Simulation summary

## GeSiC2 (R3m), (11-20) surface, 9.5 Å film, hydrogen-capped
LDA results
electron affinity: 2.86 eV

## marcasite-type FeP2 (Pnnm), (010) surface, 16.8 Å film
HSEsol results
remark: doubtful: the step to a band edge, which was taken from another method's bands, may not hold here
electron affinity: 4.86 eV

## lithium copper oxide Li2CuO2 (#71), (010) surface, 3.6 Å film
LDA results
electron affinity: 3.11 eV

## Hg2SiO4 (Fddd), sheet, 1 layer
HSE06@PBE results
electron affinity: 3.50 eV

## ordered Sn0.5Ge0.5S, Al at the Sn position (AlSn) in a sheet, 25% Al
LDA results
remark: doubtful
electron affinity: 4.48 eV

## CdBiS2Cl (Pnma), (001) surface, 12.5 Å film
HSE06@PBE results
electron affinity: 3.80 eV

## ordered Ge0.25Si0.75(100) slab (#12), 12.6 Å film, hydrogen-capped
LDA results
electron affinity: 4.02 eV

## ZrSn3Se8 (P-3m1), sheet, 2 layers
HSE06 results
electron affinity: 5.65 eV

## orthorhombic GeSe, ultrathin sheet, 1 layer
r2SCAN results
electron affinity: 3.31 eV
lab value: GeSe (Pnma): electron affinity = 4.27 eV (ionisation energy less the band gap)

## AlIn4As2Sb3(11-20) slab (#160), 9.0 Å film
PBE results
electron affinity: 3.97 eV

## tin oxide SnO2 (#186), ultrathin sheet, 2 layers
HSE06@PBE results
remark: doubtful
electron affinity: 5.65 eV
lab value: SnO2 (P42/mnm): electron affinity = 4.9 eV

## TlI (Cmcm), sheet, 1 layer
rev-vdW-DF2 results
electron affinity: 2.66 eV
lab value: TlI (Cmcm): electron affinity = 3 eV

## Hg2Zn3S4Se (Imm2), (010) surface, 7.9 Å film
HSE06 results
electron affinity: 3.94 eV

## M'-TaYO4(010) slab, 5.4 Å film
PBE results
electron affinity: 2.78 eV

## ordered Cd0.5Mg0.5Te(11-20) slab (#156), 9.1 Å film
PBEsol results
electron affinity: 3.60 eV

## aluminum antimonide AlSb, (110) surface, 8.8 Å film
HSE06 results
electron affinity: 3.89 eV
lab value: electron affinity = 3.65 eV (single crystal, (110) face, photoelectric threshold minus gap)

## hafnium tin sulfide HfSnS4 (#10), ultrathin sheet, 2 layers
HSEsol results
electron affinity: 6.22 eV

## ZnSiN2(11-20) slab (#166), 8.5 Å film
PBEsol results
electron affinity: 4.00 eV

## SnSSe (#11), ultrathin sheet, 2 layers
PBE+D3 results
electron affinity: 5.57 eV

## brucite MgH2O2, ultrathin sheet, 1 layer
r²SCAN+D4 results
electron affinity: 0.74 eV

## zinc-blende CdS(110) slab, 12.6 Å film
PW91 results
electron affinity: 4.63 eV
lab value: CdS (P63mc): electron affinity = 4.5 eV (approximate value)

## CrMoO5S (#6), ultrathin sheet, 2 layers
HSEsol results
remark: doubtful
electron affinity: 7.44 eV

## WSSe, neutral missing S atom (VS) in a sheet, 36-atom cell
r2SCAN results
remark: doubtful
electron affinity: 4.50 eV

## BiSbTe3 (#12), ultrathin sheet, 2 layers
r²SCAN+D4 results
electron affinity: 4.27 eV